{"formula": "Rb2Ge2Br3I3", "sg": "Cm", "xc": "LAK", "harmonic average of the effective mass of holes over crystal directions [m_0]": 0.042}
{"formula": "monoclinic C3Ta2Zr", "sg": "P2/m", "xc": "PBEsol", "heat of formation [eV per atom]": -0.79}
{"formula": "cassiterite (tin(IV) oxide)", "case": "at 8 GPa", "xc": "MACE-MPA-0+D3(BJ) (machine-learned potential)", "lowest Γ-point phonon frequency excluding acoustic modes (imaginary reported as negative) [cm-1]": 49.65}
{"formula": "Cd2SSe", "sg": "P3m1", "case": "-1% biaxial strain in the (0001) plane", "xc": "PBE+D4", "volume [Å³/atom]": 26.8}
{"formula": "L12 FePt3", "sg": "Pm-3m", "xc": "r2SCAN", "remark": "not the ground state", "magnetization M [μB/atom]": 1.18, "measured": "Fe0.25Pt0.75 (alloy, Fm-3m): saturation moment per atom 0.94 μB (4.2 K, magnetization)"}
{"formula": "perovskite lanthanum scandium oxide", "case": "uniaxial [100] strain of +3%", "xc": "PBEsol", "remark": "without LO-TO splitting", "highest Γ-point phonon frequency [cm-1]": 645}
{"formula": "tetragonal CaFe2O6Sr", "sg": "P4/mmm", "case": "(100) biaxial strain, ε∥ = +3%, ε⊥ = 0", "xc": "SevenNet-l3i5 (machine-learned potential)", "strain energy per atom [meV/atom]": 17.54, "average in-plane normal stress (+ tensile, − compressive) [GPa]": 7.692}
{"formula": "Bi2Te3", "sg": "R-3m", "case": "-0.75% biaxial strain in the (0001) plane", "xc": "WC", "calculated lowest direct bandgap [eV]": 0.229, "measured": "unstrained Bi2Te3 (R-3m): smallest direct gap 0.18 eV"}
{"formula": "SmCo2Al3", "sg": "P6/mmm", "case": "+1.5% biaxial strain in the (0001) plane", "xc": "PBEsol", "remark": "doubtful: the reference from which the result counts may be unsound", "strain energy per atom [meV/atom]": 1.357}
{"formula": "LiAlMn4Se8", "sg": "F-43m", "xc": "SevenNet-l3i5 (machine-learned potential)", "remark": "not the ground state", "compression modulus [GPa]": 57}
{"formula": "orthorhombic CeLaZn4", "sg": "Imm2", "case": "(001) in-plane biaxial strain of -0.75%", "xc": "PBEsol", "largest atomic spin magnetic moment [μB]": 0.315, "strain energy per atom [meV/atom]": 0.644, "average in-plane normal stress (+ tensile, − compressive) [GPa]": -0.569}
{"formula": "rhombohedral Sb", "sg": "R-3m", "case": "+2.25% biaxial strain in the (11-20) plane, other dimensions held", "xc": "PBEsol", "remark": "doubtful", "strain energy per atom [meV/atom]": 7.858}
{"formula": "tetragonal lead zirconate titanate 50/50 (Pb2ZrTiO6)", "sg": "P4mm", "xc": "SevenNet-l3i5 (machine-learned potential)", "relative total energy (P4/mmm phase taken as zero) [meV/atom]": -53.83}
{"formula": "monoclinic BIn3N6Y2", "sg": "Cm", "xc": "PET-OMat-S (machine-learned potential)", "remark": "without LO-TO splitting", "highest Γ-point phonon frequency [cm-1]": 1168}
{"formula": "rhombohedral GeLi2MoO6", "sg": "R-3", "xc": "PBEsol", "volume [Å³/atom]": 9.5}
{"formula": "trigonal Ga2InP3", "sg": "P3m1", "case": "uniaxial [0001] strain of -1%", "xc": "GLLB-SC", "calculated lowest direct bandgap [eV]": 1.942}
{"formula": "HfGeO4", "sg": "Cmmm", "xc": "PBEsol", "me* [m_0]": 0.34}
{"formula": "α-quartz silicon(IV) oxide", "sg": "P3121", "case": "(0001) in-plane biaxial strain of +1.2%", "xc": "HSE06@PBE", "calculated Eg [eV]": 7.60, "measured": "unstrained SiO2 (quartz, P3121): band gap 9.0 eV (approximate)"}
{"formula": "bcc elemental tantalum", "xc": "PBEsol", "unit cell dimension a [Å]": 3.282, "crystal density [g/cm^3]": 16.99, "mean nearest-neighbour (NN) spacing [Å]": 2.843, "shortest Ta–neighbor distance in the first coordination shell [Å]": 2.843, "longest center-to-vertex distance in the Ta coordination polyhedron [Å]": 2.843, "measured": "a = 3.3 Å (bcc, 298 K), density 16.7 g/cm³"}
{"formula": "trigonal CdMgSSe", "sg": "P3m1", "case": "uniaxial [11-20] strain of +3.6%", "xc": "GW (G0W0@PBEsol)", "calculated lowest direct bandgap [eV]": 2.684}
{"formula": "InPt", "sg": "Pm-3m", "xc": "PBEsol", "remark": "without LO-TO splitting", "highest Γ-point phonon frequency [cm-1]": 129}
{"formula": "SeTeW", "case": "2D sheet", "xc": "PBE", "remark": "without LO-TO splitting", "highest Γ-point phonon frequency [cm-1]": 275}
{"formula": "tetragonal BaO9Sr2Ta3", "sg": "P4/mmm", "xc": "PBE", "heat of formation [eV per atom]": -2.87}
{"formula": "hexagonal SSeSn", "sg": "P63mc", "case": "(0001) in-plane biaxial strain of +0.8%", "xc": "PET-OMat-S+D3(BJ) (machine-learned potential)", "volume [Å³/atom]": 24.4}